B1WC predicts that Cs2NaInF6 (Fm-3m) has a volume of 17.4 Å³ per atom. In the lab, it shows a volume of 17.65 Å³/atom (diffraction). PBEsol gives LaCuSe2 (P63/mmc) a volume of 32.6 Å³ per atom. As measured, LaCuSe2 (P21/c) has a volume of 23.06 Å³/atom (diffraction). PET-OMat-S (machine-learned potential) gives tetragonal Mg2Hf2Mn (I4/mmm, tetragonal) a volume of 19.8 Å³ per atom. r2SCAN predicts that hexagonal MgPtO3 (P6_322, hexagonal) has a volume of 11.5 Å³ per atom. PBEsol predicts that monoclinic Au2AgPd7Sn2 (Cm, monoclinic) has a volume of 16.0 Å³ per atom. PBEsol gives rhombohedral Pt3Ni5 (R-3m, rhombohedral) (under 2.5 GPa) a volume of 12.4 Å³ per atom. vdW-DF2 predicts that trigonal InSiTe3 (P-31m, trigonal) (+1% biaxial strain parallel to (0001)) has a volume of 36.3 Å³ per atom. PET-OMAD-S (machine-learned potential) predicts that orthorhombic WNb (Cmme, orthorhombic) has a volume of 16.6 Å³ per atom. r²SCAN+D3(BJ) gives C10H5F5Fe (P21/m) (at 2 GPa) a volume of 9.4 Å³ per atom. When C10H5F5Fe (P21/m) at ambient pressure is measured, the volume is 10.81 Å³/atom (100 K, diffraction). r2SCAN predicts that rhombohedral ordered Mg0.2Cd0.8S0.8Te0.2 (R3m, rhombohedral) ([0001] axis strained uniaxially by +2.4%) has a volume of 26.9 Å³ per atom. HISS predicts that rhombohedral PdAuSn6 (R-3, rhombohedral) has a volume of 24.4 Å³ per atom. rVV10 predicts that C10H10Br2N2Pd (C2/m) (-3% biaxial strain in the (100) plane) has a volume of 11.8 Å³ per atom. r2SCAN gives orthorhombic Ca2CdPBi (Cmc2_1, orthorhombic) ([100] axis strained uniaxially by -0.75%) a volume of 27.1 Å³ per atom. PBEsol predicts that orthorhombic ordered Mg0.5Zn0.5SnAs2 (Ama2, orthorhombic) has a volume of 26.3 Å³ per atom. r2SCAN gives orthorhombic BaRhCoSnSi (Imm2, orthorhombic) a volume of 21.9 Å³ per atom. rVV10 gives rhombohedral Cu2TeI6 (R-3, rhombohedral) a volume of 35.8 Å³ per atom. GFN1-xTB (tight binding) predicts that tetragonal AuAg8 (I4/mmm, tetragonal) (+1.5% biaxial strain parallel to (001)) has a volume of 19.1 Å³ per atom. mBEEF gives AsP (C2/m) (at 0.5 GPa) (remark: doubtful: it relaxed to a cell whose proportions differ from the given one's by over 8%) a volume of 25.1 Å³ per atom. PBEsol gives orthorhombic MgYPd (Pnma, orthorhombic) a volume of 21.0 Å³ per atom. PBEsol predicts that trigonal In5GaP6 (P3m1, trigonal) (+1% biaxial strain parallel to (0001)) has a volume of 24.9 Å³ per atom. rMS-RPBEl predicts that Zr2IrRu3 (R-3m) (+0.75% biaxial strain in the (0001) plane) has a volume of 16.6 Å³ per atom. PBEsol predicts that LiBaSbICl5 (P1) has a volume of 30.0 Å³ per atom. PBEsol gives RuPtNi2Ge2 (P4mm) a volume of 13.1 Å³ per atom. r2SCAN gives In2PAs (P-4m2) a volume of 27.1 Å³ per atom.